NiWF6 [R-3]
functional: PW91
remark: doubtful
volume: 14 Å³/atom

TiO₂ [P3₁21, No. 152]
functional: rigid-ion Morse (force field)
volume: 19 Å³/atom
experimental value: TiO2 (P42/mnm): volume = 10.39 Å³/atom (300 K, diffraction)

TaBiBa₂S₆ [Fm3̄m, No. 225]
functional: LDA
remark: doubtful: it includes the strain energy of another functional's geometry
heat of formation: -1.3 eV/atom

TaTi₄C₂N₃ [R3m, No. 160]
functional: LDA
volume: 10 Å³/atom

CuCoVY [Amm2, No. 38], at the lattice parameters of YVCoAu
functional: PBEsol
Fermi-surface average of v_F: 1.947 10⁵ m/s

SnSi3 [P3m1], on the lattice of GeSi3
functional: PBE
min. optical phonon freq. at Γ (imag. as negative): 32.71 1/cm

ordered Hf₀.₂₅Ti₀.₇₅O₂ [P2/m, No. 10], under biaxial strain of -1.5% in the (001) plane
functional: PBEsol
computed E_g^dir: 2.074 eV

Sb₂AlAs₃ [I4̄m2, No. 119]
functional: PET-OMAD-S (machine-learned potential)
heat of formation: 0.2 eV/atom

Ga₄B₃P₇ [Cm, No. 8]
functional: GLLB-SC
conduction-band effective mass: 0.34 m_0

ordered Ba₀.₅Sr₀.₅TiO₃ [Amm2, No. 38]
functional: TPSS
remark: doubtful: it includes the strain energy of another functional's geometry
heat of formation: -3.2 eV/atom

ordered Sn₀.₅Ge₀.₅Bi₂Te₄, 2D slab, uniaxial ΔL/L_0 = -1% along the in-plane direction orthogonal to a shortest lattice vector
functional: PBEsol
unit-cell edge length a: 4.312 angstrom
b lattice parameter: 7.386 angstrom
mean nearest-neighbour (NN) spacing: 3.000 angstrom
z_max − z_min of the atomic positions: 11.30 angstrom
shortest Te nearest-neighbour distance: 2.771 angstrom
first-shell Te bond distance (max.): 3.298 angstrom

ordered Si₀.₅Ge₂.₅N₄ [Pm, No. 6]
functional: vdW-DF2
remark: doubtful
directionally averaged hole effective mass (harmonic mean): 7.369 m_0

GaAuSTe [R3m, No. 160]
functional: PET-OMAD-S (machine-learned potential)
min. optical phonon freq. at Γ (imag. as negative): 29.64 1/cm

Sn2GeSi [C2/m], +3% biaxial strain in the (100) plane
functional: PBE
volume: 30 Å³/atom

K [Im3̄m, No. 229]
functional: PBE+D3(BJ)
elastic modulus C44: 3.10 GPa
Voigt-Reuss-Hill Poisson ratio ν_VRH: 0.341
polycrystalline longitudinal sound velocity: 2.547 km s⁻¹
transverse elastic wave velocity in the polycrystal: 1.252 km s⁻¹
Debye temperature derived from elastic moduli: 102.2 K
experimental value: C44 = 1.9 GPa (300 K), Poisson's ratio = 0.381 (Voigt-Reuss-Hill average of measured elastic constants), longitudinal speed of sound = 2.597 km/s, transverse speed of sound = 1230 m/s, or 1.23 km/s (at 12 MHz), Debye temperature = 100 K

VTaSnS₆, 2D slab
functional: HSE06
remark: doubtful: this k-mesh is coarse for a metal
work function φ: 5.6 eV

SnGe2Se3 [Cm], +3% shear strain between [001] and [010]
functional: PBE
strain energy: 0.783 meV atom⁻¹
shear component of the stress tensor: 0.310 GPa

Hf₂PbSiO₈ [Imm2, No. 44]
functional: PET-OMat-S (machine-learned potential)
volume: 12 Å³/atom

ordered Zr₀.₅Ti₀.₅O₂ [Pmmn, No. 59]
functional: PBEsol+U+D3(BJ)-ATM
remark: doubtful
directionally averaged hole effective mass (harmonic mean): 1.174 m_0

WMoRu3Co3 [Pm]
functional: r2SCAN
density of states within about 0.2 eV of the Fermi energy: 0.601 states/eV per atom

gamma-MoC [P-6m2], +0.75% shear strain between [1-100] and [11-20]
functional: PET-OMAD-S (machine-learned potential)
strain energy: 0.368 meV atom⁻¹
shear component of the stress tensor: 1.525 GPa

PdCo₂Fe₃ [P3̄m1, No. 164]
functional: EAM (force field)
elastic modulus C44: 54.13 GPa
Voigt-Reuss-Hill Poisson ratio ν_VRH: 0.348
polycrystalline longitudinal sound velocity: 5.433 km s⁻¹
transverse elastic wave velocity in the polycrystal: 2.623 km s⁻¹
Debye temperature derived from elastic moduli: 383.9 K

CsNaPb2Br6 [P4/mmm]
functional: PBE
remark: doubtful: it includes the strain energy of another functional's geometry
heat of formation: -1.2 eV/atom

pyrite-type MgTe2 [Pa-3], +3% biaxial strain in the (111) plane
functional: PBEsol
remark: doubtful
conduction-band effective mass: 0.48 m_0